DFT results

With WC, we obtain for a 2D sheet of Sn2TiS3Se3 (+1% uniaxial strain along a shortest lattice vector) an energy relative to the unstrained cell of 0.511 meV/atom and a uniaxial stress, positive in tension of 0.530 N/m. Calculations on AgNi in R-3m, rhombohedral (+1.5% uniaxial strain along [0001], other dimensions held) with MS2 yield a mean Fermi velocity of 3.202 10⁵ m/s. With GGA-PBE, we obtain for ordered Hf0.5Zr0.5O2 in P21, monoclinic a shortest distance from Hf to its first shell of neighbours of 2.045 Å and a longest distance from Hf to its first shell of neighbours of 2.264 Å. With GGA-PBEsol, we obtain for LiNb in Pm-3m, cubic a volume of 14.8 Å³/atom. In the lab, unstrained MgTiO3 (geikielite, R-3) shows a band gap of 3.7 eV. Calculations on magnesium titanate (MgTiO3) in I4/mcm, tetragonal (on the lattice of MgHfO3) with GGA-PBEsol yield a calculated smallest direct gap of 2.076 eV. Experiment gives PbTiO3 (P4mm) a volume of 12.68 Å³/atom (298 K, diffraction). Calculations on cubic lead titanate in Pm-3m, cubic (started as Pm-3m) with MACE-MPA-0 (machine-learned potential) yield a volume of 12.6 Å³/atom. Calculations on a sheet of VSnS4 with PET-OMat-S (machine-learned potential) yield an energy of formation of -0.53 eV/atom. With r2SCAN meta-GGA, we obtain for Mn2PbNb2O9 in Cmc21 a calculated gap between filled and empty bands at the mesh's k-points, which can be wider than the band gap (0 if under 0.1 eV) of 0.00 eV. Calculations on MoCSi in I4mm with PET-OMAD-S (machine-learned potential) yield an energy of formation of 0.29 eV/atom. In experiments on BN (cubic, F-43m), the shear modulus is 405 GPa (polycrystal, 298 K, binderless sintered, grain size 2-12 um). In experiments on BN (phase not stated), the Young's modulus is 83 GPa (ceramic, hot-pressed, 5% porosity). Calculations on boron nitride (BN) in P-6m2, hexagonal with rev-vdW-DF2 yield a shear modulus (Hill average) of 95.69 GPa, a Young's modulus (Hill average) of 233.3 GPa, an elastic constant C11 of 883.1 GPa, an elastic constant C12 of 197.1 GPa and an elastic constant C13 of -0.49 GPa. Calculations on Si2CGe in R3m, rhombohedral with DFT-LDA yield a calculated band gap of 0.00 eV. With r²SCAN+D3(BJ), we obtain for ScTe2Sb3Se in R3m, rhombohedral (remark: doubtful: it includes the strain energy of another functional's geometry) an energy of formation of -0.27 eV/atom. Calculations on TiHf2N2O in I4/mmm, tetragonal (at 16 GPa) with GGA-PBEsol yield a volume of 10.2 Å³/atom. With GGA-PBE, we obtain for Ti3CaBa2O9 in Amm2, orthorhombic (+1.5% biaxial strain in the (001) plane) a calculated smallest direct gap of 2.739 eV. Calculations on YTlS2 in R-3m, rhombohedral with GGA-PBEsol yield a lowest optical phonon at the zone centre (negative if imaginary) of 49.85 cm⁻¹. Calculations on Ni2CoFe2 in I4mm, tetragonal with EAM (force field) yield a bulk modulus of 148 GPa. Experiment gives Hf0.5Ti0.5O2 (orthorhombic, Pbcn) an optical gap of 3.42 eV (film, annealed, indirect allowed transition, XPS Hf:Ti 0.38:0.62, optical absorption). With GGA-PBEsol, we obtain for ordered Hf0.5Ti0.5O2 in I-4m2, tetragonal (at 15 GPa) a calculated band gap of 2.21 eV. Calculations on SnTi2TaSe8 in P2/m, monoclinic (at 1 GPa) with PBE+D3(BJ) yield a calculated band gap of 0.00 eV. Calculations on SnHfO4 in Cmmm, orthorhombic with PW91 yield a hole mass (harmonic mean over directions) of 1.753 m_e. Calculations on Ni3Pt4Mn in P4mm, tetragonal with GGA-PBEsol yield a volume of 13.1 Å³/atom. Calculations on Al2BiLaO6 in I-42m, tetragonal (-0.5% uniaxial strain along [001]) with LAK yield a calculated smallest direct gap of 3.325 eV. Measurements on unstrained BaTiO3 (R3m) find a volume of 12.84 Å³/atom (diffraction). With rigid-ion Morse (force field), we obtain for rhombohedral barium titanate in R3m, rhombohedral (-1.5% biaxial strain in the (0001) plane) (remark: doubtful) a volume of 12.5 Å³/atom. With PET-MAD-S 1.6 (machine-learned potential), we obtain for ordered Mg0.5Zn0.5O in Cm, monoclinic a volume of 11.8 Å³/atom. With GGA-PBEsol, we obtain for SnGe2SiO8 in C2/m (-1% uniaxial strain along [001]) a mean electron mass of 0.26 m_e.